* WZ aluminium arsenide: GGA-PBE volume per atom 23.6 Å^3/atom [experimental value: AlAs (F-43m): volume 22.67 Å³/atom (diffraction)]
* trigonal Cd₃SSeTe (space group P3m1): Stillinger-Weber (force field) Voigt–Reuss–Hill shear modulus 27.52 GPa, VRH-averaged elastic modulus E 69.77 GPa, elastic stiffness c11 86.00 GPa, elastic stiffness c12 31.08 GPa, elastic stiffness c13 30.03 GPa, elastic stiffness c33 96.76 GPa
* orthorhombic GaVS₄ (space group Cmmm), at 5 GPa: GGA-PBEsol average DOS within approximately ±0.2 eV of the Fermi level 0.404 states/eV per atom
* In₂TeSe, atomically thin sheet, +1% biaxial strain in its plane: HSE06@PBE (remark: doubtful) ionization energy 5.86 eV
* 2H-tungsten(IV) selenide, +2% biaxial strain in the (0001) plane: GFN1-xTB (tight binding) strain energy E_s 9.137 meV/atom, mean in-plane stress σ_∥ (positive = tensile) 3.754 GPa
* Ga2AsSb (space group R3m): GGA-PBEsol unit-cell edge length a 4.171 angstrom, unit-cell edge length c 40.84 angstrom, density 5.442 g/cm3, mean NN distance 2.516 angstrom
* TiS2, sheet: WC lowest zone-centre optic mode frequency (negative when imaginary) 162.3 1/cm
* tetragonal AuMnAs (space group P4/nmm): GGA-PBE (remark: not the ground state) density 10.07 g/cm3, mean NN distance 2.596 angstrom, unit-cell edge length a 3.765 angstrom, unit-cell edge length c 7.604 angstrom, average nearest-neighbor distance at the 12-coordinate Au site 2.988 angstrom